First-principles data

CAM-B3LYP run on SC16 GaAs (space group Pa-3), -3% uniaxial strain along [111] finished: mean atomic volume = 20.8 Å^3/atom [measured: unstrained GaAs (F-43m): volume 22.59 Å³/atom (diffraction)]